Simulation summary

Task: estimate the r2SCANh result for TlCu16B15Se32 (space group I-4, No. 82).
Answer: volumetric mass density 5.85 g cm⁻³ and decomposition energy (negative if stable) 26 meV per atom

Q: What does r2SCAN give for RaSr11V24O72 (space group Pm)?
A: The magnetic moment is 0.00 Bohr magnetons per atom.

Task: estimate the r2SCAN+rVV10 result for Cs2InCl5 (space group Pnma, No. 62).
Answer: volume 31.1 Å³/atom

Q: What does r2SCAN give for AlGe (space group Pbca)?
A: The volumetric mass density is 4.10 g cm⁻³, the decomposition energy (negative if stable) is 58 meV per atom and the atomization energy per atom is 3.68 eV/atom.

Task: estimate the r2SCAN result for a V(O)× center in potassium cuprate(III) (space group Cmcm, No. 63) (O-rich).
Answer: formation energy E_f 2.27 eV

Task: estimate the r2SCAN result for AgPtSbS2 (space group Cmc21, No. 36).
Answer: volumetric mass density 7.68 g cm⁻³, decomposition energy (negative if stable) -4 meV per atom and atomization energy per atom 3.78 eV/atom

Task: estimate the r2SCAN+rVV10 result for RbNdS2 (space group R-3m, No. 166).
Answer: volume 29.0 Å³/atom
In the lab, RbNdS2 (R-3m) shows a volume of 29.06 Å³/atom (293 K, diffraction).

Q: What does r2SCAN+rVV10 give for Au6InAl2 (space group I4/mmm, No. 139)?
A: The volume is 17.1 Å³/atom.

Q: What does r2SCAN+rVV10 give for ScZr3N4 (space group Pm-3m, No. 221)?
A: The incompressibility is 258 GPa.

Task: estimate the r2SCAN+rVV10 result for the (111) face of bismuth scandium oxide (space group C2/c, No. 15).
Answer: EA (semi-local DFT) 2.43 eV and ionisation energy I at the semilocal level 5.57 eV

Task: estimate the r2SCAN+rVV10 result for HgSb2 (space group P-3m1, No. 164).
Answer: incompressibility 33 GPa

Q: What does r2SCAN+rVV10 give for Cs2HgTe (space group Fm-3m)?
A: The magnetic moment is 0.00 Bohr magnetons per atom.